Calculated properties

Compound  Space group  System  Method  Remark  Result  expt.
Pb2 S1 Sn1 Te2  P-3m1  (11-20) slab, 8.8-Å-thick slab  revTPSS  -  IP 4.43 eV  -
Ca2LaIr  Pnma  -  DFT-r2SCAN  -  V/N 30.8 Å³/atom  -
Al2 Pd1 Zr2  P4/mbm  (100) slab, 12.9-Å-thick slab  DFT-r2SCAN  -  average nearest-neighbour interatomic distance 2.623 Å; film thickness (nucleus to nucleus) 11.79 Å; shortest interatomic distance 2.452 Å  -
Mo1 N6 Nb3 Zr2  Amm2  -  PET-OMAD-S (machine-learned potential)  -  formation energy from the elements -1.37 eV/atom  -
B2 Cl1 F9 Ni2  P1  middle dopant pair  PBEsol+DMFT  not the ground state  highest long-lived on-site d-electron moment in the paramagnetic (PM) phase 1.939 μB; largest equal-time local magnetic moment of any d shell 1.954 μB  -
Co1 H6 Li1 Na2  Fm-3m  (110) slab, 4.9-Å-thick slab  DFT-PBEsol  -  calculated Eg^dir 2.069 eV  -
orthorhombic AgInSe2  -  (010) slab, 8.5-Å-thick slab  optB86b-vdW  -  CBM depth below vacuum 4.67 eV  -
rhombohedral LaGaO3  -  point defect Sb_Ga, 1 out of 6  DFT-r2SCAN  -  calculated widest DOS gap near the Fermi level EF 2.066 eV; calculated HOMO-LUMO energy gap ΔEHL 2.066 eV  undoped LaGaO3 (Pnma): band gap = 4.4 eV
Cr2 Mg2 O7  C2/m  (110) slab, 9.9-Å-thick slab  DFT-r2SCAN  -  maximum local spin moment 1.483 μB  -
Ni5 Pd1 Se5 Te3  Cm  -  MACE-MPA-0 (machine-learned potential)  -  G_Hill 24.26 GPa; isotropic Young's modulus in the Voigt–Reuss–Hill (VRH) scheme 66.52 GPa; highest Γ-point phonon frequency of the simulation cell 230.4 1/cm; energy relative to the composition-weighted average of PdNi5Se8 and PdNi5Te8 in their F-43m forms 4.502 meV per atom; polycrystalline Poisson's ratio ν (Hill average) 0.371; polycrystalline longitudinal elastic wave velocity vl 4.107 km s⁻¹  -
Cs1 O2 Tl1  R-3m  (11-20) slab, 3.5-Å-thick slab  DFT-r2SCAN  -  CBM depth below vacuum 2.24 eV  -
Cu12Al3Sn  P-6m2  -  DFT (LDA)  -  electronic density of states near the Fermi level (within about 0.4 eV) 0.286 states/eV per atom  -
O7 P2 Pd2  C2/c  point defect Au_Pd (site 2 of 2), 1 out of 8  r2SCAN+rVV10  -  total spin magnetic moment of the cell 1 μB; maximum local spin moment 0.549 μB  -
S6 Se2 Sn3 Ta1  Pm  two-dimensional crystal, 1-layer-thick film  rVV10  -  cleavage energy Ecl 0.35 J/m2  -
Au1 In1 La3 Mg2 Pt2  Amm2  (010) slab, 19.7-Å-thick slab  DFT-PBEsol  -  electronic density of states near the Fermi level (within about 0.2 eV) 0.782 states/eV per atom  -
Al1 Nb1 O6 Sr2  I4/m  point defect V_O^0 (site 2 of 2), cell size N_atoms = 40  rMS-RPBEl  -  calculated widest DOS gap near the Fermi level EF 2.590 eV; calculated HOMO-LUMO energy gap ΔEHL 0.610 eV  -
Ge2 Si5 Sn5  Pm  point defect Ga_Sn (next to 1 Ge and 3 Sn), 1 out of 10  DFT-r2SCAN  -  lattice constant a 7.243 Å; lattice parameter b 4.140 Å; lattice parameter c 10.36 Å; average bond length at the dopant site (4 nearest neighbors) 2.543 Å; volume change per atom -2.187 %  -
NiSbTe  P213  (110) surface, 8.9 Å film  DFT (LDA)  -  electronic density of states near the Fermi level (within about 0.2 eV) 0.488 states/eV per atom  -
Ga2 In3 Te5  C2/m  -  MACE-MPA-0 (machine-learned potential)  -  elastic modulus C44 21.43 GPa; polycrystalline Poisson's ratio ν (Hill average) 0.299; polycrystalline longitudinal elastic wave velocity vl 3.134 km s⁻¹; transverse sound velocity vt of the polycrystalline aggregate 1.678 km s⁻¹; Debye temperature (elastic) 181.7 K  -
Fe1 Rh4  I4/mmm  point defect V_Rh^0 (next to 12 Rh), cell size N_atoms = 25  DFT-HSE06  not the ground state  maximum local spin moment 3.616 μB  -
Pd1 Sb2 U1  P4/nmm  point defect Pd_Sb^0 (4-fold site), vs. pure elements, 32 atoms/cell  MACE-MPA-0 (machine-learned potential)  -  ΔEf 1.20 eV  -
Ti6Ga2C  Fm-3m  -  PET-OMat-S (machine-learned potential)  -  formation energy from the elements -0.48 eV/atom  -
ZnBi2O6  P-31m  -  sX-LDA  -  calculated band gap 1.41 eV  ZnBi2O6 (P42/mnm): band gap = 1.8 eV (approximate, n-type conductor)
2H-NbSe2  P63/mmc  -  DFT-PBEsol  -  electronic density of states near the Fermi level (within about 0.4 eV) 0.726 states/eV per atom  -
Cr2 Rh5  -  (001)-oriented slab, ~10 Å thick ({11-23} of the parent hexagonal lattice), outermost Rh replaced by Ir  N12  -  electronic density of states near the Fermi level (within about 0.2 eV) 1.303 states/eV per atom; spin polarization near EF 9.69 %; maximum local spin moment 1.949 μB  -
Ga2 In2 N5 Sc1  Cm  -  DFT-PBEsol  -  formation energy from the elements -0.52 eV/atom  -
MoSn4S10  C2/m  sheet, 1 layer  r2SCAN+rVV10  doubtful: the cells may differ in a second way, such as a distortion that only some of them made, so their differences needn't come from the stated change  work function Φ 6.39 eV  -
C1 O3 Sr1  Ama2  (110) slab, 5.4-Å-thick slab  DFT (LDA)  -  IP 5.78 eV  -
Pb3Sn3Te2Se4  Cm  -  DFT-PBEsol  -  formation energy from the elements -0.42 eV/atom  -
Ir1 Nd1 P1  I41md  -  N12  -  V/N 19.1 Å³/atom  -
LaZnF5  C2/c  neutral La vacancy, 28-atom cell, from the pure elements  DFT-PBEsol  -  ΔEf 17.73 eV  -
Pd2 Zr1  I4/mmm  point defect V_Pd^0, cell size N_atoms = 27  DFT-PBEsol  -  avg. 1NN radial relaxation around the defect (+ outward, − inward) -0.012 Å; maximum change in position of a host atom 0.087 Å  -